Compound; Symmetry; Method; Remark; Result; measured
Ru2Si3 (diruthenium trisilicide); Pbcn; HSEsol; -; "a-axis lattice constant 10.951 angstrom; b-axis lattice constant 8.864 angstrom; lattice parameter c 5.480 angstrom"; a = 10.991, b = 8.905, c = 5.495 Å (diffraction, on the paper's own axes)
rhombohedral elemental sulfur; -; BLYP; it relaxed far from the starting structure; "a-axis lattice constant 19.113 angstrom; lattice parameter c 9.107 angstrom"; a = 10.818, c = 4.28 Å (rhombohedral S6, hexagonal axes)
cubic calcium titanium trioxide; Pm-3m; PBEsol; -; a-axis lattice constant 3.841 angstrom; a = 3.81 Å (perovskite (E2_1), indexed as cubic perovskite type)
CoBr2 (cobaltous bromide); P-3m1; LAK; -; "a-axis lattice constant 3.815 angstrom; lattice parameter c 6.200 angstrom"; a = 3.728 Å (CdI2 type)
1T-nickel ditelluride; P-3m1; revPBE+D3; D3 may have made this false; "a-axis lattice constant 3.823 angstrom; lattice parameter c 5.019 angstrom"; a = 3.861, c = 5.297 Å (CdI2 type)
AlB2-type titanium diboride; P6/mmm; LDA; -; "a-axis lattice constant 2.994 angstrom; lattice parameter c 3.159 angstrom"; a = 3.03, c = 3.229 Å (hexagonal)
hexagonal indium mononitride; -; MS2; -; "a-axis lattice constant 3.546 angstrom; lattice parameter c 5.723 angstrom"; a = 3.544, c = 5.718 Å (wurtzite)
α-dysprosium sesquisulfide; -; HSE06; -; "a-axis lattice constant 7.287 angstrom; b-axis lattice constant 3.873 angstrom; lattice parameter c 15.130 angstrom"; a = 10.609, b = 3.864, c = 10.429 Å (diffraction, on the paper's own axes)
Ruddlesden–Popper Sr3Ti2O7; -; vdW-DF-cx; -; "a-axis lattice constant 3.892 angstrom; lattice parameter c 20.283 angstrom"; a = 3.898, c = 20.341 Å (powder, 300 K, X-ray diffraction)
vacancy-ordered double perovskite Rb2TeBr6; Fm-3m; HSE06; -; a-axis lattice constant 11.000 angstrom; a = 10.713 Å (X-ray diffraction)
Y-124 (Y124); -; rVV10; -; "a-axis lattice constant 3.929 angstrom; b-axis lattice constant 27.439 angstrom; lattice parameter c 3.879 angstrom"; a = 3.868, b = 27.15, c = 3.834 Å (11 K, diffraction, on the paper's own axes)
NaBrO3 (sodium bromate); P2_13; revPBE+D3; -; a-axis lattice constant 6.749 angstrom; a = 6.72 Å (G0_1 (NaClO3 type), diffraction)
A15 triniobium aluminide; -; HSE06+D3; -; a-axis lattice constant 5.077 angstrom; a = 5.187 Å (Cr3Si type, as cast)
half-Heusler yttrium platinum antimonide; -; PBE+D3; -; a-axis lattice constant 6.539 angstrom; a = 6.532 Å (powder)
Ba3Sr2Ti5O15; C2/m; rev-vdW-DF2; -; "a-axis lattice constant 16.802 angstrom; b-axis lattice constant 5.606 angstrom; lattice parameter c 6.866 angstrom; lattice angle β 105.80 °"; -
inyoite (CaB3O3(OH)5·4H2O); -; HSEsol; -; "a-axis lattice constant 8.248 angstrom; b-axis lattice constant 11.937 angstrom; lattice parameter c 10.472 angstrom; lattice angle β 114.33 °"; -